Computed values

karrooite (magnesium dititanate) (Cmcm, No. 63), -1% biaxial strain in the (001) plane | SevenNet-l3i5 (machine-learned potential) | ΔE vs. the undeformed cell: 2.540 meV/atom | mean in-plane stress σ_∥ (positive = tensile): -3.518 GPa
cubic zinc monosulfide | LDA | B_0: 83 GPa; vs expt.: bulk modulus 77.6 GPa (zincblende)
As1 Ga1 Sc1 V1 (Pmn21, No. 31), at 16 GPa | GGA-PBEsol | length of lattice vector a: 3.612 angstrom | b-axis length: 6.445 angstrom | unit-cell edge length c: 4.991 angstrom | theoretical density: 6.875 g/cm3 | average nearest-neighbour interatomic distance: 2.475 angstrom | maximum first-shell bond length around arsenic: 3.121 angstrom
PtGe2 (Pnnm) | WC | density of electronic states g(E) within roughly 0.2 eV on either side of the Fermi level: 0.369 states/eV per atom
B1 Mn1 O4 Sn1 (Pnma, No. 62) | r²SCAN | total magnetic moment per atom: 0.57 Bohr magnetons per atom
copper zinc tin sulphide (Cu2ZnSnS4) (I-4, No. 82) | GGA-PBEsol | length of lattice vector a: 5.382 angstrom | unit-cell edge length c: 10.77 angstrom | theoretical density: 4.678 g/cm3 | average nearest-neighbour interatomic distance: 2.306 angstrom | closest interatomic contact involving tin: 2.442 angstrom; vs expt.: a = 5.434, c = 10.856 Å (single crystal, stoichiometric), density 4.6 g/cm³ (tetragonal)
CuCr4AlS8 (F-43m) | GGA-PBE | maximum site-projected spin moment: 2.896 μB; vs expt.: ordered moment 2.2 μB (for Cr, 2 K, powder neutron diffraction)
Sc2AlBiO6 (R3) | GGA-PBE | average volume per atom: 12.2 Å3/atom
ordered AlP0.5Sb0.5 (P-4m2, No. 115) | PBEsol+D3(BJ) | lowest optical phonon frequency at Γ (imaginary shown as negative): 85.46 1/cm
nickel monophosphide (NiP) (P63/mmc, No. 194), on the lattice of NiAs | GGA-PBEsol | density of electronic states g(E) within roughly 0.2 eV on either side of the Fermi level: 0.628 states/eV per atom | avg. Fermi velocity v_F: 4.669 10⁵ m/s | maximum site-projected spin moment: 0.000 μB
ordered NiGe0.25Si0.75 (Pm, No. 6) | GGA-PBE | formation energy per atom: -0.44 eV/atom
W3MoSe4Te4 (P3m1) | LDA (remark: doubtful: it includes the strain energy of another functional's geometry) | formation energy per atom: -0.36 eV/atom
LiNbF3 (P63/mmc) | GGA-PBEsol | density of electronic states g(E) within roughly 0.2 eV on either side of the Fermi level: 1.228 states/eV per atom | G_VRH: 6.74 GPa | Young's modulus E in the Hill approximation: 19.40 GPa | elastic tensor component C11: 56.43 GPa | elastic tensor component C12: 44.38 GPa | elastic tensor component C13: 39.38 GPa
Ge2 N8 Si3 Sn1 (C2/m, No. 12), +2.4% uniaxial strain along [100] | GLLB-SC | calculated minimum direct band gap: 2.574 eV
B12 Ni2 V1 (C2/c, No. 15) | GGA-PBE | total magnetic moment per atom: 0.00 Bohr magnetons per atom
MnWSb2 (P-3m1), at 4.5 GPa | GGA-PBE | total magnetic moment per atom: 0.77 Bohr magnetons per atom
alpha-trimagnesium diantimonide, -1% biaxial strain in the (11-20) plane | GGA-PBEsol | calculated energy gap: 0.00 eV; vs expt.: unstrained Mg3Sb2 (P-3m1): band gap 0.8 eV
W2MoS6, sheet, +2.4% uniaxial strain in its plane, at right angles to a shortest lattice vector | GFN1-xTB (tight binding) | ΔE vs. the undeformed cell: 5.107 meV/atom | uniaxial stress (tension positive): 2.208 N/m
ordered GeS0.125Se0.875 (Pm, No. 6), +2.4% biaxial strain in the (001) plane | LDA | ΔE vs. the undeformed cell: 7.463 meV/atom | mean in-plane stress σ_∥ (positive = tensile): 2.390 GPa
Co2 Pd1 Pt1 (P4mm, No. 99), -1.2% biaxial strain in the (110) plane | GGA-PBE | density of electronic states g(E) within roughly 0.4 eV on either side of the Fermi level: 1.220 states/eV per atom | spin polarization near the Fermi level: -67.54 % | maximum site-projected spin moment: 1.950 μB | mean in-plane stress σ_∥ (positive = tensile): -3.317 GPa
Al1 N3 Sc1 Y1 (P3m1, No. 156) | GGA-PBE | electron effective mass m*: 0.29 m_e
B13 N2 (R-3m, No. 166) | r²SCAN+rVV10 | density of electronic states g(E) within roughly 0.4 eV on either side of the Fermi level: 0.179 states/eV per atom
Ag1 Ge1 Tm1 (P-62m, No. 189), -4.5% biaxial strain in the (0001) plane | MACE-MPA-0 (machine-learned potential) | ΔE vs. the undeformed cell: 40.93 meV/atom | mean in-plane stress σ_∥ (positive = tensile): -7.618 GPa
Mo1 Si6 W2 (C2/m, No. 12), -0.5% biaxial strain in the (001) plane | GGA-PBEsol (remark: doubtful: the average over energy may be far from the value at the Fermi level itself, and can even change the other way) | density of electronic states g(E) within roughly 0.2 eV on either side of the Fermi level: 0.088 states/eV per atom
cubic perovskite lanthanum aluminium oxide, -3% uniaxial strain along [001], other dimensions held | MS2 | ΔE vs. the undeformed cell: 12.60 meV/atom | uniaxial stress (tension positive): -12.55 GPa
Pb3Si3N8 (R-3m) | GGA-PBE | average volume per atom: 11.9 Å3/atom
Br2 Cs3 O2 Rb3 (Fmmm, No. 69), -1.5% biaxial strain in the (001) plane | SevenNet-l3i5 (machine-learned potential) | average volume per atom: 37.2 Å3/atom
In4 S1 Se1 Te2 (P3m1, No. 156) | r²SCAN+D4 (remark: doubtful: it includes the strain energy of another functional's geometry) | formation energy per atom: -0.54 eV/atom
wurtzite indium monoantimonide (P63mc, No. 186), started as Cmc21 | r²SCAN+SOC | average volume per atom: 35.2 Å3/atom; vs expt.: InSb (F-43m): volume 34.12 Å³/atom (diffraction)
Li2 Nb1 O6 Ta1 (C2, No. 5), -1.5% biaxial strain in the (001) plane | HSE06@PBE | calculated minimum direct band gap: 5.794 eV
ordered Mg0.25Cd0.75Se (Amm2, No. 38) | r²SCAN | average volume per atom: 28.3 Å3/atom
LiGaSSe (I212121) | GGA-PBEsol | electron effective mass m*: 0.28 m_e